First-principles data

Task: estimate the SevenNet-0 (machine-learned potential) result for rhombohedral N$_2$SiZn in R$\bar{3}$m.
Answer: atomic volume 8.8 Å³ per atom

Q: What does PBEsol give for w-BN in P6$_3$mc?
A: The calculated band-gap energy is 4.95 eV.
When BN (phase not stated) is measured, the band gap is 6.4 eV (300 K, indirect).

Task: estimate the PBEsol result for Si5C4Ge in R3m (at 5 GPa) (remark: doubtful: the cell's symmetry or starting geometry may have kept it from a lower structure).
Answer: density of states within about 0.2 eV of the Fermi energy 0.231 states/eV per atom

Task: estimate the PET-OMAD-S (machine-learned potential) result for MgSiN2 in R3m (remark: without LO-TO splitting).
Answer: top zone-centre optical mode 1027 1/cm
In the lab, MgSiN2 (wurtzite-derived orthorhombic, Pna21) shows a highest zone-centre phonon of 1026 cm⁻¹ (powder, Raman).

Task: estimate the PET-OMat-S (machine-learned potential) result for orthorhombic PdPtSi$_2$ in Pmn2$_1$.
Answer: atomic volume 15.2 Å³ per atom

Q: What does r2SCAN give for Ta2W2CN in P2/m (-0.75% uniaxial strain along [100])?
A: The cell parameter a is 4.731 Å, the unit-cell parameter b is 3.073 Å, the cell length c is 5.350 Å, the density ρ is 16.13 g cm⁻³, the average nearest-neighbor distance is 2.136 Å and the shortest Ta–X distance (X in the first shell) is 2.146 Å.

Task: estimate the r2SCAN result for tetragonal ordered NiSi$_{0.25}$Ge$_{0.75}$ in I4mm (remark: doubtful: it includes the strain energy of another functional's geometry).
Answer: E$_{form}$ -0.19 eV per atom

Q: What does HSEsol give for rhombohedral FeMgO$_3$ in R$\bar{3}$?
A: The net spin moment is 0.40 Bohr magnetons per atom.

Task: estimate the PBE result for monoclinic Al$_6$Ni$_2$Ti$_3$W in P2/m.
Answer: density of states within about 0.4 eV of the Fermi energy 0.614 states/eV per atom

Q: What does PET-MAD-S 1.6 (machine-learned potential) give for In4AlN2Sb3 in R3m (remark: without LO-TO splitting)?
A: The top zone-centre optical mode is 523 1/cm.

Q: What does PBEsol give for monoclinic HfN$_8$Nb$_7$ in P2/m?
A: The density ρ is 9.221 g cm⁻³, the average nearest-neighbor distance is 2.163 Å, the cell parameter a is 5.399 Å, the unit-cell parameter b is 3.096 Å, the cell length c is 10.29 Å and the cell angle beta (conventional cell) is 99.72 deg.

Q: What does PBE give for rhombohedral ordered LiZnP$_{0.5}$As$_{0.5}$ in R3m (+1.2% biaxial strain in the (0001) plane)?
A: The cell parameter a is 4.196 Å, the cell length c is 20.20 Å, the density ρ is 4.052 g cm⁻³, the average nearest-neighbor distance is 2.521 Å, the shortest Zn–X distance (X in the first shell) is 2.475 Å and the longest Zn bond length in the first coordination shell is 2.962 Å.